At the r2SCAN level, V (Im-3m) shows an atomic volume of 13.5 Å³ per atom. As measured, it has a volume of 13.82 Å³/atom (diffraction).